Computed values

With BEEF-vdW, we obtain for rock-salt NaCl a volume per atom of 23.3 Å³ per atom. Experimentally, it has a volume of 22.43 Å³/atom (diffraction).